DFT results

Ti$_2$Mo$_2$Rh$_2$C$_2$N (P6$_3$mc, #186); r2SCAN; G: 120 GPa; tensile modulus: 313 GPa
Mg$_3$Sc(AsO$_4$)(SO$_4$)$_3$ (P$\bar{4}$m2, #115); r2SCAN; G: 57 GPa; tensile modulus: 147 GPa
Ba$_4$PdPt$_3$Si$_4$ (P$\bar{6}$m2, #187); r2SCAN; G: 17 GPa; tensile modulus: 47 GPa
CaYAlTiO$_6$ (Pc, #7); r2SCAN; G: 116 GPa; tensile modulus: 292 GPa
Cs3BiSe3 (P213); r2SCAN+rVV10; G: 6 GPa; tensile modulus: 15 GPa
Pd$_4$B (Pm, #6); r2SCAN; G: 51 GPa; tensile modulus: 140 GPa
Na2Ba4C12H7 (P-3m1); r2SCAN+rVV10; G: 56 GPa; tensile modulus: 137 GPa
ZrZn$_3$Al$_2$ (P4/mmm, #123); r2SCAN; G: 64 GPa; tensile modulus: 158 GPa
Li$_{13}$Zn$_{11}$N$_{12}$ (Pmm2, #25); r2SCAN; G: 90 GPa; tensile modulus: 217 GPa
SrBiO$_3$ (C2/m, #12); r2SCAN; G: 49 GPa; tensile modulus: 131 GPa
Nb4AlC3 (P63/mmc); r2SCAN; G: 154 GPa; tensile modulus: 376 GPa [experiment: shear modulus = 127 GPa, Young's modulus = 306 GPa]
MoSn16Ge15Si31As (P1); r2SCAN; G: 46 GPa; tensile modulus: 114 GPa